Simulation summary

We ran r²SCAN+U on NiCr3P6Te2O24 in P1 and found that its Vzz(Ni) is -2.12 ×10²¹ V/m², its quadrupole asymmetry parameter for nickel is 0.52, its abs(CQ) for Ni is 8.32 MHz and its highest Ni NQR frequency is 4.34 MHz.
When Cu2MgF8 in P21/c, #14 is calculated with DFT-r2SCAN, the K0 is 42 GPa.
When TaW in P21/m, #11 is calculated with DFT-r2SCAN, the g(EF) is 0.77 per eV per atom.
We ran DFT-r2SCAN on La2Ni2In in Cmmm, #65 and found that its avg. Bader charge (La) is 1.29 e, its avg. Bader charge (Ni) is -0.88 e and its avg. Bader charge (In) is -0.81 e.
When Li2CdI4 in I-4, #82 is calculated with r²SCAN+rVV10, the Vzz(Cd) is -0.49 ×10²¹ V/m², the quadrupole asymmetry parameter for cadmium is 0.00, the Vzz(I) is 29.8 ×10²¹ V/m², the quadrupole asymmetry parameter for iodine is 0.46, the abs(CQ) for I is 496 MHz and the highest I NQR frequency is 143 MHz.
When Mn(SO4)(OH)·2H2O in P21/c, #14 is calculated with r²SCAN+U+rVV10, the bulk/shear modulus ratio is 1.77, the longitudinal wave velocity is 5.71 km s⁻¹, the transverse elastic wave velocity vt is 3.24 km s⁻¹, the Debye sound velocity vD is 3.60 km s⁻¹, the TD is 515 K and the minimum phonon thermal conductivity is 1.6 W m-1 K-1.
When C6H11NO2 (P-1) is measured, the volume is 8.07 Å³/atom (293 K, diffraction). When C6H11NO2 in P-1, #2 is calculated with r²SCAN+rVV10, the volume per atom is 7.5 Å³ per atom.
When LaIr2Al9 in I41/amd, #141 is calculated with DFT-r2SCAN, the theoretical Eg (with SOC) is 0.00 eV.
When FrBi(SO4)2 in R-3, #148 is calculated with r²SCAN shifted to the HSE06 gap + spin-orbit coupling, the refractive index extrapolated to infinite wavelength is 1.73, the optical dielectric constant is 2.99, the index of refraction at 589 nm is 1.76, the long-wavelength refractive-index anisotropy is 0.012, the birefringence Δn at 589 nm is 0.014 and the V-number is 31.
When UAu2In in Fm-3m, #225 is calculated with DFT-r2SCAN, the volume-normalised absorption cross-section of a small spherical particle in water over 400–700 nm is 23 μm²/μm³ and the volume-normalised absorption cross-section of a small spherical particle in water over 700–1350 nm is 3.7 μm²/μm³.
We ran DFT-r2SCAN on TbPO4 in P21/c and found that its electron band mass is 1.40 m₀.
We ran DFT-r2SCAN on LaMg5Ga2 in Immm, #71 and found that its shear modulus μ is 34.1 GPa, its Young's modulus (Y) is 83.4 GPa, its Poisson coefficient is 0.22, its theoretical density is 3.60 g/cm3, its B is 50.0 GPa and its universal elastic anisotropy (AU) is 0.80.
We ran DFT-r2SCAN on AuZnIn in F-43m, #216 and found that its mean atoms-in-molecules (AIM) basin volume for Au is 25.7 Å^3, its mean atoms-in-molecules (AIM) basin volume for Zn is 16.2 Å^3 and its mean atoms-in-molecules (AIM) basin volume for In is 20.6 Å^3.
When Ba2Au2In in C2/c, #15 is calculated with DFT-r2SCAN, the shear modulus μ is 14.8 GPa, the Young's modulus (Y) is 39.5 GPa, the Poisson coefficient is 0.33, the theoretical density is 8.49 g/cm3, the B is 39.0 GPa and the universal elastic anisotropy (AU) is 0.14.
When Sc4Pd2In5 in P2/m is calculated with DFT-r2SCAN, the volume per atom is 21.3 Å³ per atom.
We ran DFT-r2SCAN on Sc2Ag in Pnma, #62 and found that its worst-axis resistivity scaling figure of merit ρ0 × λ is 55.3 ×10⁻¹⁶ Ω m².